Computed values

When CaCrLaMoO6 in Pc is calculated with DFT-HSE06, the computed least direct gap is 1.57 eV.
We ran DFT-HSE06 on P2Se6Sn2 in P21/c and found that its computed least direct gap is 1.88 eV. Experimentally, it has a band gap of 1.73 eV (single crystal).
We ran DFT-HSE06 on AlSbO3 in P21/c and found that its computed least direct gap is 3.56 eV, its computed band gap with spin-orbit coupling is 3.53 eV, its density is 5.15 g/cm³ and its energy above competing phases is 111 meV/atom.
We ran DFT-HSE06 on MgO3Se in Pnma and found that its computed least direct gap is 5.92 eV.
We ran DFT-HSE06 on BeCsDyTe3 in Cmcm (remark: 4f levels left out) and found that its computed least direct gap is 2.11 eV.
When BaPbAl4O8 in Imm2 is calculated with DFT-HSE06, the computed least direct gap is 5.72 eV, the computed band gap with spin-orbit coupling is 5.15 eV, the density is 4.89 g/cm³ and the energy above competing phases is 13 meV/atom.
When V4O7 in P-1 is calculated with HSEsol, the computed least direct gap is 1.47 eV, the density is 4.87 g/cm³ and the energy above competing phases is 12 meV/atom. Measurements on V4O7 (P-1) find a band gap of 0.15 eV.
When AlO6Ta2 in Cmmm is calculated with r2SCANh, the computed least direct gap is 1.26 eV, the computed band gap with spin-orbit coupling is 1.12 eV, the density is 8.40 g/cm³ and the energy above competing phases is 42 meV/atom.
When bixbyite In2O3 is calculated with r2SCANh, the computed least direct gap is 2.49 eV, the density is 7.11 g/cm³ and the energy above competing phases is -537 meV/atom. When it is measured, the optical gap is 3.7 eV (roughly, the onset of strong absorption, above a weak onset, at an unstated temperature) and the density is 7.18 g/cm³ (bcc).
We ran r2SCAN+rVV10 on MgBe2Te3 in Cc and found that its computed least direct gap is 2.70 eV.
We ran DFT-HSE06 on BaCdFSb in P4/nmm and found that its computed least direct gap is 0.89 eV.
When TlAsO2 in Pbcm is calculated with DFT-HSE06, the computed least direct gap is 3.22 eV.
When SSe3Zn4 in R3m is calculated with DFT-HSE06, the computed least direct gap is 2.53 eV.
We ran DFT-HSE06 on BKS2 in R-3c and found that its computed least direct gap is 3.76 eV.
When C2PtRb2 in P-3m1 is calculated with DFT-HSE06, the computed least direct gap is 1.82 eV, the density is 4.86 g/cm³ and the energy above competing phases is -16 meV/atom.
We ran r2SCANh on AgCuGaInTe4 in I-4 and found that its computed least direct gap is 1.11 eV, its computed band gap with spin-orbit coupling is 0.92 eV, its density is 5.92 g/cm³ and its energy above competing phases is 6 meV/atom.